Sr2FeH6 (Fm-3m) / HSE06 / calculated direct gap Eg^dir 3.78 eV
Cr2VWO8 (C2/m) / r²SCAN+U / maximum local magnetic moment 2.39 μ_B / magnetization 0.66 T / magnetic energy difference ΔE = E_other − EFM (lowest-energy other order) 4 meV per magnetic atom
PtSnTe (Pca2_1) / HSE06 / calculated bandgap energy 0.2 eV
BaLaScO4 (P4/nmm) / PBE / E_f -3.2 eV per atom
Cs2SrI4 (I-42d) / r²SCAN+rVV10 / density ρ 4.48 g cm⁻³ / decomposition energy (negative if stable) 50 meV atom⁻¹ / energy of cohesion 3.16 eV per atom
GaHf4Se8 (F-43m) / PBE / magnetic moment per atom 0.0 Bohr magnetons per atom
HoS (Fm-3m) / PBE / E_f -2.0 eV per atom
Li3Mn2BeP3 (Cm) / r²SCAN+rVV10 / density ρ 2.74 g cm⁻³ / decomposition energy (negative if stable) 54 meV atom⁻¹ / energy of cohesion 3.60 eV per atom
CrV3N4 (P-6m2), no spin / PBE / density ρ 6.40 g cm⁻³ / energy of cohesion 6.16 eV per atom / D(EF) 0.33 per eV per atom
antifluorite Be2C / r²SCAN+rVV10 (remark: without LO-TO splitting) / ω_max(Γ) 713 cm^-1
CaLaScO4 (Cmc2_1) / PBE / E_f -3.3 eV per atom
MgZn2As2 (P-3m1) / r2SCAN / magnetic moment per atom 0.0 Bohr magnetons per atom
LiLa2Al (Fm-3m) / r2SCAN / magnetic moment per atom 0.0 Bohr magnetons per atom
Li2Rh3 (Pnma) / r²SCAN+rVV10 / cell volume per atom 14 A^3/atom
CuHfF6 (I4/mmm) / r2SCAN / density ρ 4.58 g cm⁻³ / decomposition energy (negative if stable) 48 meV atom⁻¹ / energy of cohesion 5.13 eV per atom
KNaSiF6 (Pna2_1) / r2SCAN / cell volume per atom 14 A^3/atom; vs expt.: KNaSiF6 (Pnma): volume 13.94 Å³/atom (diffraction)
Ba3SiO5 (I4/mcm) / DD-r²SCANH with spin-orbit coupling / calculated bandgap energy 6.2 eV
RbTaF6 (R-3) / DD-r²SCANH with spin-orbit coupling / calculated bandgap energy 12.2 eV
TiFe5Si2 (P4/mmm) / r2SCAN / density ρ 7.28 g cm⁻³ / energy of cohesion 4.97 eV per atom / D(EF) 0.444 per eV per atom
Sr3Lu9O15N (Pm) / HSE06 / magnetic moment per atom 0.0 Bohr magnetons per atom
Ca(OH)Br·H2O (Pmm2) / r²SCAN+D3 / magnetic moment per atom 0.0 Bohr magnetons per atom
Ga2SeS2 (Imm2) / r²SCAN+rVV10 / density ρ 4.19 g cm⁻³ / decomposition energy (negative if stable) 12 meV atom⁻¹ / energy of cohesion 3.75 eV per atom
Cu2TiAl (I4/mmm) / r2SCAN / cell volume per atom 14 A^3/atom; vs expt.: Cu2TiAl (Fm-3m): volume 13.66 Å³/atom (diffraction)
Mg3B4 (P6/mmm) / r2SCAN / density ρ 2.38 g cm⁻³ / decomposition energy (negative if stable) 31 meV atom⁻¹ / energy of cohesion 4.40 eV per atom / D(EF) 0.19 per eV per atom
TaON (Pca2_1), no spin / PBE / calculated bandgap energy 1.8 eV; vs expt.: TaON (P21/c): band gap 2.5 eV
YCuAl2 (R-3m) / r2SCAN / E_f -0.5 eV per atom
W3Cr3B2C (P-62m) / PBE / calculated bandgap energy 0.0 eV
GdBrCl (R3m) / r²SCAN+rVV10 / interlayer slip barrier per unit area 1.09 meV/Å^2 / barrier height for layer gliding (at the higher-barrier gap where there are two) 1.09 meV/Å^2
CrFe2Ge3 (Cmmm) / r2SCAN / maximum local magnetic moment 2.09 μ_B / magnetization 0.74 T / magnitude of the spin polarisation of the Fermi-level density of states 12 % / magnetic energy difference ΔE = E_other − EFM (lowest-energy other order) 16 meV per magnetic atom
BiAl2AsO6 (R3) / r2SCAN / E_f -2.3 eV per atom
LaThTe2Cl3 (Cmcm) / HSE06 / calculated direct gap Eg^dir 1.22 eV
KOs2P2 (I4/mmm) / r²SCAN+rVV10 / density ρ 8.08 g cm⁻³ / energy of cohesion 5.46 eV per atom / D(EF) 0.40 per eV per atom